DFT results

Compound & Symmetry & System & measured & Method & Remark & Result \\
\hline
PtNb$_4$ & Fmmm & - & - & rev-vdW-DF2 & - & calculated band gap 0.00 eV \\
Cd$_5$ZnTe$_6$ & R3 & - & - & MACE-MPA-0+D3(BJ) (machine-learned potential) & - & volume 33.9 Å³ per atom \\
Au2ZnAsS4 & I-42m & - & - & WC & doubtful: it includes the strain energy of another functional's geometry & formation energy -0.02 eV per atom \\
CVMo & P2/m & - & - & PBEsol & - & density of states within about 0.4 eV of the Fermi level 0.504 states/eV per atom; highest zone-centre vibration of the computed cell 754.4 cm⁻¹; energy of mixing from CV2 and CMo2 in the P-3m1 structure -26.37 meV/atom \\
CdBaO$_2$ & P3$_1$21 & - & - & HISS & - & calculated smallest direct gap 3.676 eV \\
NiMnHf$_2$ & Immm & - & - & r²SCAN & - & volume 15.6 Å³ per atom \\
CuBS2 & I-42d & +4.5% uniaxial strain along [001] & CuBS2 (I-42d): optical gap 3.61 eV (at an unstated temperature, by diffuse reflectance, on a powder) & PBEsol & - & calculated smallest direct gap 1.991 eV \\
AlBP$_2$ & P$\bar{4}$m2 & (001) biaxial strain, ε = -0.5% & - & PBEsol & - & lowest optical phonon at the zone centre (negative if imaginary) 177.2 cm⁻¹; mean lattice thermal conductivity at 300 K 90.43 W/(m K); lattice thermal conductivity across the c axis at 300 K 96.46 W/(m K); lattice thermal conductivity along the c axis at 300 K 78.38 W/(m K); mean lattice thermal conductivity at 300 K with a single isotope of each element 91.71 W/(m K) \\
beta-KrF$_2$ & - & under an applied pressure of 0.5 GPa & - & rVV10 & without LO-TO splitting & highest zone-center phonon frequency 498 cm⁻¹ \\
ZrZnCu & P-6m2 & - & - & HSE06 & doubtful: it includes the strain energy of another functional's geometry & formation energy -0.18 eV per atom \\
ThSrF$_6$ & Fm$\bar{3}$m & - & - & r²SCAN & without LO-TO splitting & highest zone-center phonon frequency 560 cm⁻¹ \\
Ca2Sn2AsP & P4mm & - & - & PBEsol & - & resistivity at 300 K 25.7 μΩ cm \\
Nb5Ru & Cmmm & - & - & HSE06 & - & lowest optical phonon at the zone centre (negative if imaginary) 121.3 cm⁻¹ \\
YNi2Si2 & I4/mmm & +2% biaxial strain in the (110) plane & - & PET-OMAD-S (machine-learned potential) & - & lowest optical phonon at the zone centre (negative if imaginary) 126.5 cm⁻¹ \\
PdCaTe & P$\bar{6}$m2 & - & - & rev-vdW-DF2 & - & volume 24.9 Å³ per atom \\
Nb$_3$Ta$_4$ & P6/mmm & (0001) biaxial strain, ε = -3.6% & - & r²SCAN & without LO-TO splitting & highest zone-center phonon frequency 367 cm⁻¹ \\
In$_3$CuP$_2$Se$_2$ & P$\bar{4}$m2 & - & - & HLE17 & - & mean electron effective mass 0.07 electron masses \\
In$_2$Mg$_2$Se$_5$ & P$\bar{3}$m1 & - & - & HSEsol & - & calculated band gap 1.39 eV \\
AlGa$_2$AsSb$_2$ & P3m1 & - & - & HSE06 & - & shear modulus (Hill average) 36.34 GPa; Young's modulus (Hill average) 90.31 GPa; elastic constant C11 110.9 GPa; elastic constant C12 33.14 GPa; elastic constant C13 28.82 GPa; elastic constant C33 123.2 GPa \\
TiNiCoAl & F-43m & - & - & r²SCAN & doubtful: a missing or small moment may come from starting with too little spin, or none & lowest optical phonon at the zone centre (negative if imaginary) 160.5 cm⁻¹ \\
CuBiS2 & Pnma & at 3 GPa & - & r²SCAN & - & longest distance from S to its first shell of neighbours 2.556 Å; change in volume -4.617 % \\
SnIn$_2$ZnN$_4$ & I$\bar{4}$ & - & - & LDA & - & volume 14.1 Å³ per atom \\
ThSi2-type YSi2 & I41/amd & -3% uniaxial strain along [100] & unstrained YSi2 (phase not stated): band gap 0 eV (metallic, no gap) & HSE06 & - & calculated band gap 0.00 eV \\
Ti$_3$SiC & Pm$\bar{3}$m & - & - & r²SCAN & - & formation energy -0.67 eV per atom \\
Sn$_7$C & Pm & under +5.4% shear between [001] and [010] & - & r²SCAN & without LO-TO splitting & highest zone-center phonon frequency 523 cm⁻¹ \\
ZnMg$_4$Se$_5$ & I4/m & - & - & HSE06 & - & calculated smallest direct gap 2.220 eV; hole mass (harmonic mean over directions) 0.549 m_e \\
Cs$_2$O & Fm$\bar{3}$m & - & Cs2O (R-3m): smallest direct gap 2.2 eV (powder, 4.2 K, optical absorption) & HSE06 & - & calculated smallest direct gap 2.919 eV \\
AlB$_4$P$_3$As$_2$ & R3m & under an applied pressure of 6 GPa & - & MACE-MPA-0 (machine-learned potential) & - & lowest optical phonon at the zone centre (negative if imaginary) 76.20 cm⁻¹ \\
GaB$_4$AsP$_3$Sb & P1 & - & - & r²SCAN+rVV10+SOC & - & volume 14.6 Å³ per atom \\
ScIrCu & Cmcm & - & - & r²SCAN & - & calculated band gap 0.00 eV \\
ZrHfS$_3$Se & Pm & +1% axial strain in the [001] direction & - & DSH & - & calculated smallest direct gap 1.899 eV \\
ilmenite-type ZnSiO3 & R-3 & -0.75% uniaxial strain along [1-100] & unstrained ZnSiO3 (C2/c): volume 11.05 Å³/atom (diffraction) & PBEsol & - & volume 9.0 Å³ per atom \\